r²SCAN run on InP finished: lattice constant a = 5.947 Å [measured: a = 5.87 Å (300 K)]
r²SCAN+rVV10 run on polar orthorhombic HfO2 (space group 29) with cation-site Lu at 12.5% and compensating O vacancies on 3.12% of the O sublattice, zero external stress, random alloy modelled by one Hf28Lu4O62 SQS (remark: not checked against measurements) finished: a = 5.231 Å, lattice constant b = 5.045 Å, c-axis lattice constant = 5.094 Å
r²SCAN run on Ca and Zr co-doped wurtzite GaN (25% and 25% of cation sites, respectively), zero external stress, random alloy modelled by one Ga24Ca12Zr12N48 SQS (remark: not checked against measurements) finished: a = 3.471 Å, c-axis lattice constant = 5.304 Å
r²SCAN run on Tl [P6_3/mmc] finished: lattice constant a = 3.543 Å, c lattice constant = 5.545 Å [measured: a = 3.457, c = 5.525 Å (hcp, 291 K)]
LDA run on AgNbO3 perovskite, fully relaxed, P21/c, pseudocubic setting, a ≤ b ≤ c (remark: this method missed its lab check) finished: lattice constant a = 3.863 Å, lattice parameter b = 3.863 Å, c lattice parameter = 3.909 Å, formula-unit volume = 58.26 Å^3
r²SCAN run on SrNbO3 [Pnma], axes a < c < b finished: lattice constant a = 5.688 Å, lattice parameter b = 8.077 Å, c lattice constant = 5.694 Å [measured: a = 5.689 Å (orthorhombic perovskite, powder, a, setting, diffraction, on the paper's own axes)]
PBEsol run on a (001) superlattice of perovskite SrTiO3 and LaAlO3, 3 and 1 cation planes in turn, stress-free, space group P4bm, pseudocubic axes a ≤ b (remark: not checked against measurements) finished: lattice constant a = 3.850 Å, lattice parameter b = 3.850 Å, c lattice parameter = 3.891 Å, formula-unit volume = 57.67 Å^3, mean interoctahedral B–X–B bond angle = 170.9 deg
r²SCAN run on wurtzite-structure GaN with 33.3% of its cation sites occupied by In, (0001) film, in-plane biaxial strain +1%, a single quasi-random Ga32In16N48 configuration (remark: not checked against measurements) finished: a = 3.337 Å, c-axis lattice constant = 5.329 Å
LDA run on wurtzite-structure AlN with 16.7% of its cation sites occupied by In, (0001) film, in-plane biaxial strain +2%, a single quasi-random Al40In8N48 configuration (remark: not checked against measurements) finished: a = 3.216 Å, c-axis lattice constant = 5.008 Å
r²SCAN run on LaCu4P3 [P4/nmm] finished: lattice constant a = 5.799 Å, c lattice constant = 7.305 Å [measured: a = 5.788, c = 7.353 Å (90 K, diffraction)]
LDA run on polar orthorhombic HfO2 (space group 29) with cation-site Ca at 6.25% and compensating O vacancies on 3.12% of the O sublattice, (111) film, in-plane biaxial strain 0%, a single quasi-random Hf30Ca2O62 configuration (remark: not checked against measurements) finished: a = 5.186 Å, lattice constant b = 4.982 Å, c-axis lattice constant = 5.042 Å
LDA run on layered hexagonal (held flat) ZnO with uncompensated vacancies on 6.25% of the O sites, σ = 0, Zn48O45 supercell (remark: not checked against measurements) finished: a = 3.327 Å, c-axis lattice constant = 4.452 Å
r²SCAN+rVV10 run on LaAlO3 perovskite, (111) epitaxial film at a biaxial misfit strain of 0%, C2/c phase, pseudocubic axes chosen so that a ≤ b ≤ c (remark: not checked against measurements; its symmetry isn't settled) finished: lattice constant a = 3.775 Å, lattice parameter b = 3.784 Å, c lattice parameter = 3.785 Å, formula-unit volume = 54.08 Å^3, mean interoctahedral B–X–B bond angle = 171.0 deg, maximum angular distortion of the unit cell from 90° = 0.1 deg
r²SCAN+rVV10 run on perovskite-phase SrTiO3 with 2 lanthanum substituted for strontium and 1 strontium vacancy for every 4 formula units, lowest arrangement found, stress-free, space group Amm2, pseudocubic axes a ≤ b ≤ c (remark: not checked against measurements) finished: lattice constant a = 3.847 Å, lattice parameter b = 3.883 Å, c lattice parameter = 3.894 Å, formula-unit volume = 58.16 Å^3, mean interoctahedral B–X–B bond angle = 166.0 deg
r²SCAN+rVV10 run on zb-GaN:Zr with Zr on 6.25% of cation sites and compensating cation vacancies on 2.08%, zero external stress, random alloy modelled by one Ga44Zr3N48 SQS (remark: not checked against measurements) finished: a = 4.521 Å
RPBE run on Pd2In3 [P-3m1] finished: lattice constant a = 4.6746 Å, c lattice constant = 5.6483 Å [measured: a = 4.52, c = 5.49 Å (D5_13)]
r²SCAN run on Ca+Ge co-substituted AlN in the zinc blende structure (cation site fractions: Ca 12.5%, Ge 12.5%), zero external stress, random alloy modelled by one Al36Ca6Ge6N48 SQS (remark: not checked against measurements) finished: a = 4.483 Å
r²SCAN+rVV10 run on layered Ruddlesden-Popper perovskite Ba4Sn3O10, I4/mmm symmetry, relaxed to zero stress, a ≤ b along the ideal RP parent axes finished: lattice constant a = 4.131 Å, lattice parameter b = 4.131 Å, c lattice parameter = 29.745 Å, formula-unit volume = 253.81 Å^3
HSE06 (as a correction to r²SCAN forces) run on MgO finished: lattice constant a = 4.197 Å [measured: a = 4.212 Å (fcc, 298 K)]
r²SCAN+rVV10 run on oxygen-deficient wurtzite Zn0.67Mg0.33O (2.08% of O sites vacant, no charge compensation), zero external stress, random alloy modelled by one Zn32Mg16O47 SQS (remark: not checked against measurements) finished: a = 3.229 Å, c-axis lattice constant = 5.141 Å
r²SCAN run on zinc-substituted bulk GaN in the graphite-like hexagonal phase (sheets held planar, 12.5% of cations substituted, compensated by removing 4.17% of the nitrogen), zero external stress, random alloy modelled by one Ga42Zn6N46 SQS (remark: not checked against measurements) finished: a = 3.335 Å, c-axis lattice constant = 4.680 Å
LDA run on polar orthorhombic (Pca21) HfO2 with Sr on 3.12% of the cation sites and compensating vacancies on 1.56% of the O sites, (001) film at +1% biaxial strain, one quasi-random Hf31SrO63 cell (remark: not checked against measurements) finished: a = 5.245 Å, lattice constant b = 5.032 Å, c-axis lattice constant = 4.987 Å
RPBE run on Li2CdSn [Fm-3m] (remark: the lattice has imaginary phonons at 295 K in one or more functionals) finished: lattice constant a = 6.834 Å
PBEsol run on perovskite cell of 4 SrTiO3 units with co-substitution of 1 Sr by La and 1 Ti by Al, lowest arrangement found, (001) film clamped to the lattice of SrMoO3, space group P1, pseudocubic axes a ≤ b (remark: not checked against measurements; for one orientation of the dopants) finished: lattice constant a = 3.951 Å, lattice parameter b = 3.951 Å, c lattice parameter = 3.801 Å, formula-unit volume = 59.33 Å^3, mean interoctahedral B–X–B bond angle = 167.7 deg, maximum angular distortion of the unit cell from 90° = 0.1 deg
r²SCAN run on CoSi2 [Fm-3m], cubic fluorite phase finished: lattice constant a = 5.313 Å [measured: a = 5.35 Å (C1)]
PBEsol run on rock salt AlN with B on 20.8% of the cation sites, stress-free, one quasi-random Al38B10N48 cell (remark: not checked against measurements) finished: a = 4.058 Å
LDA run on polar orthorhombic (Pca21) Hf0.5Zr0.5O2 with La on 6.25% of the cation sites and compensating vacancies on 1.56% of the O sites, (001) film at +3% biaxial strain, one quasi-random Hf15Zr15La2O63 cell (remark: not checked against measurements) finished: a = 5.382 Å, lattice constant b = 5.173 Å, c-axis lattice constant = 4.963 Å
PBEsol run on Hf0.5Zr0.5O2 in the polar orthorhombic Pca2_1 phase, (001) film, in-plane biaxial strain +3%, a single quasi-random Hf16Zr16O64 configuration (remark: not checked against measurements) finished: a = 5.400 Å, lattice constant b = 5.185 Å, c-axis lattice constant = 4.972 Å
r²SCAN+rVV10 run on Y-doped wurtzite AlN with Y on 25% of cation sites, filling adjacent (0001) planes one after another, σ = 0, Al36Y12N48 supercell (remark: not checked against measurements) finished: a = 3.245 Å, c-axis lattice constant = 5.302 Å
r²SCAN+rVV10 run on GaN:Si with compensating cation vacancies, layered hexagonal with the layers fixed flat, cation-site fractions 12.5% Si and 4.17% vacant, zero external stress, random alloy modelled by one Ga40Si6N48 SQS (remark: not checked against measurements) finished: a = 3.254 Å, c-axis lattice constant = 4.707 Å
LDA run on perovskite SrTiO3 with 1 Y for Ti and 1 Nb for Ti in 4 formula units, lowest arrangement found, stress-free, space group P1, pseudocubic axes a ≤ b ≤ c (remark: not checked against measurements) finished: lattice constant a = 3.958 Å, lattice parameter b = 3.974 Å, c lattice parameter = 3.985 Å, formula-unit volume = 62.67 Å^3, mean interoctahedral B–X–B bond angle = 159.7 deg, maximum angular distortion of the unit cell from 90° = 0.2 deg
RPBE run on HfAg [P4/nmm] finished: lattice constant a = 3.471 Å, c lattice constant = 6.745 Å